Computed values

compound  symmetry  system  method  remark  result  measured
marcasite-type OsSb2  -  -  DFT-PBEsol  -  modulus of rigidity (Hill average) 94.55 GPa; Hill Young's modulus E_H 232.8 GPa; VRH Poisson's ratio 0.231; speed of sound (longitudinal, polycrystalline) 4.895 km/s; transverse sound velocity v_t of the polycrystalline aggregate 2.895 km/s  -
CoNiZn2  P4/mmm, No. 123  -  DFT (LDA)  -  V/N 11.0 Å³/atom  -
SiP  P-3m1  -0.5% biaxial strain in the (0001) plane  rev-vdW-DF2  -  V/N 20.3 Å³/atom  unstrained SiP (Cmc21): volume = 20.64 Å³/atom (293 K, diffraction)
ZrNi2P2  I4/mmm, No. 139  biaxially strained by -0.5% in the (100) plane  r2SCAN+rVV10  -  V/N 12.7 Å³/atom  -
KB2BiO6  R-3  on the lattice of KB2SbO6  DFT-r2SCAN  -  lowest zone-centre optic mode frequency (negative when imaginary) 116.7 cm^-1; average high-frequency dielectric constant 3.418; directionally averaged long-wavelength refractive index 1.849; signed birefringence (n_ε − n_ω) -0.336  -
NiCr2SnO6  R3, No. 146  -  r2SCAN+rVV10  -  maximum local spin moment 2.591 Bohr magnetons  -
Ga7As5Sb2  I-4m2  -  DFT-PBEsol  without LO-TO splitting  top zone-centre optical mode 262 cm^-1  -
LiCaCl3  R3c, No. 161  -  DFT-PBEsol  -  average high-frequency dielectric constant 2.969; directionally averaged long-wavelength refractive index 1.723; signed birefringence (n_ε − n_ω) -0.005  -
Al5P2As2Bi  R3m, No. 160  biaxially strained by -1% in the (0001) plane  DFT-PBEsol  without LO-TO splitting  top zone-centre optical mode 436 cm^-1  -
As3Se2  R-3m  -  DFT-HSE06  doubtful: it relaxed to a cell whose proportions differ from the given one's by over 8%  lowest zone-centre optic mode frequency (negative when imaginary) 23.93 cm^-1  -
anti-K2NiF4-type Ca4Sb2O  -  -  DFT-HSE06  -  calculated band-gap energy 1.57 eV  -
Rb2CsIrO6  Fm-3m, No. 225  -  mBJ  -  strong optical absorption onset E_onset at 10 μm⁻¹ 1.918 eV; reflectivity at 589 nm 52.08 %; n at 589 nm 4.728; imaginary refractive index (589 nm) 2.579; n at 193 nm 2.580; imaginary refractive index (193 nm) 0.278  -
Zr3Pt3Ge2C  I-4m2, No. 119  -  DFT-HSE06  -  calculated band-gap energy 0.93 eV  -
Ca4AsSe2Cl  I4/mmm, No. 139  -  DFT-PBEsol  doubtful  average electron effective mass 0.39 m0  -
MgCdPd3Si  R3m, No. 160  -  BEEF-vdW  doubtful: the cell and its end members may not have kept one structure  mixing enthalpy with respect to R-3m Mg2Pd3Si and R-3m Cd2Pd3Si -9.430 meV atom⁻¹  -
Mg6Ga3Si2Ge  C2, No. 5  biaxially strained by -1.6% in the (001) plane  PET-OMAD-S (machine-learned potential)  -  lowest zone-centre optic mode frequency (negative when imaginary) 72.16 cm^-1  -
Ni5PtCo2  I4/mmm, No. 139  -  EAM (force field)  -  V/N 11.2 Å³/atom  -
CaPdAg  Imma, No. 74  -  DFT-HSE06  -  formation energy -0.55 eV atom⁻¹  -
ordered Cd0.2Zn0.8S0.6Te0.4  R3m, No. 160  biaxially strained by +1.5% in the (11-20) plane  Stillinger-Weber (force field)  without LO-TO splitting  top zone-centre optical mode 428 cm^-1  -
Sn2PtS3Se3  P3m1  -  rVV10  -  modulus of rigidity (Hill average) 20.91 GPa; Hill Young's modulus E_H 53.58 GPa; single-crystal elastic constant C11 121.2 GPa; single-crystal elastic constant C12 39.16 GPa; single-crystal elastic constant C13 23.59 GPa; single-crystal elastic constant C33 33.16 GPa  -
CaO  -  biaxially strained by -1.6% in the (111) plane  DFT-r2SCAN  -  calculated band-gap energy 4.16 eV  unstrained CaO (Fm-3m): band gap = 6.9 eV (direct, optical)
Zr2AuZn  Cmmm, No. 65  -  DFT-PBEsol  -  B_0 125 GPa  -
BaWO3  Pm-3m, No. 221  -  WC  -  lowest zone-centre optic mode frequency (negative when imaginary) 127.5 cm^-1  -
Sn6SiO8  F-43m, No. 216  external pressure of 2.5 GPa  DFT (LDA)  -  calculated band-gap energy 1.25 eV  -